DFT-PBE gives ScCo2 in Fd-3m a volume of 13.7 Å³/atom. Experimentally, ScCo2 (Fd-3m) has a volume of 13.63 Å³/atom (diffraction).
B3LYP gives Bi2Mo2O9 in P21/c a volume of 15.8 Å³/atom. In the lab, it shows a volume of 14.81 Å³/atom (diffraction).
PET-OMATPES (a learned potential that was trained on r2SCAN), at its own relaxed structure and not DFT's gives MnP-type PdGe in Pnma a volume of 16.1 Å³/atom. In experiments on it, the volume is 15.75 Å³/atom (diffraction).
DFT-PBEsol predicts that marcasite FeTe2 has a volume of 20.4 Å³/atom. In experiments on it, the volume is 21.44 Å³/atom (diffraction).
PBE+U gives half-Heusler HfCoSb a volume of 18.6 Å³/atom.
optB88-vdW predicts that skutterudite CoAs3 has a volume of 17.7 Å³/atom. Experiment gives it a volume of 17.20 Å³/atom (diffraction).
revPBE gives Tl2CdSnSe4 in I-42m a volume of 31.7 Å³/atom.
r2SCANh gives cubic Sc2O3 a volume of 11.8 Å³/atom. In the lab, it shows a volume of 11.89 Å³/atom (296 K, diffraction).